DFT results

crystal & space group & system & lab value & functional & remark & result \\
\hline
AgGaGeSe$_{4}$ & I$\bar{4}$ & - & Ag0.5Ga0.5Ge0.5Se2 (alloy, I-42d): band gap 1.86 eV & evGW0@r²SCAN & - & calculated minimum direct energy gap 2.442 eV \\
Mg$_{2}$Sc$_{2}$MoWO$_{8}$ & C2/m & - & - & HSE06 & not the ground state & calculated minimum direct energy gap 1.951 eV; largest local magnetic moment (spin contribution) 1.709 μB \\
ZnTe & F-43m & +2.25% shear strain between [001] and [110] & unstrained ZnTe (F-43m): band gap 2.26 eV (298 K) & mBJ & - & calculated minimum direct energy gap 2.383 eV \\
Cd$_{2}$ZnS$_{2}$Te & Imm2 & - & - & SCAN0 & - & calculated minimum direct energy gap 2.243 eV \\
Sb$_{2}$Te$_{5}$ & Fdd2 & - & - & BLYP & - & calculated minimum direct energy gap 0.727 eV \\
Ca$_{5}$Se$_{4}$Te & Immm & - & - & GW (G0W0@HSE06) & - & calculated minimum direct energy gap 3.576 eV \\
Sc$_{2}$SiGeSe$_{6}$ & R3 & -1.5% biaxial strain in the (0001) plane & - & HSE06+D3(BJ) & - & calculated minimum direct energy gap 1.970 eV; strain energy E$_{s}$ 4.316 meV atom⁻¹; average of the two in-plane principal stresses (tension taken as positive) -2.034 GPa \\
stannite silver zinc tin sulfide & - & +1.5% biaxial strain in the (001) plane, other dimensions held & - & evGW@r²SCAN & - & calculated minimum direct energy gap 1.385 eV \\
krypton & Pm$\bar{3}$n & - & Kr (solid, Fm-3m): band gap 11.6 eV (single crystal) & optPBE-vdW & - & calculated minimum direct energy gap 6.849 eV \\
ZnP$_{2}$Te & R3m & - & - & HSE06+D3(BJ) & - & calculated minimum direct energy gap 0.699 eV \\
ZrSHCl & R3m & +2.4% uniaxial strain along [1-100] & - & DD-r²SCANH & - & calculated minimum direct energy gap 3.349 eV \\
β-gold monoselenide & C2/m & +1.5% uniaxial strain along [001], other dimensions held & - & r²SCAN+D3(BJ)-ATM+SOC & doubtful: the gap is so narrow that the bands may be crossed or inverted & calculated minimum direct energy gap 1.099 eV \\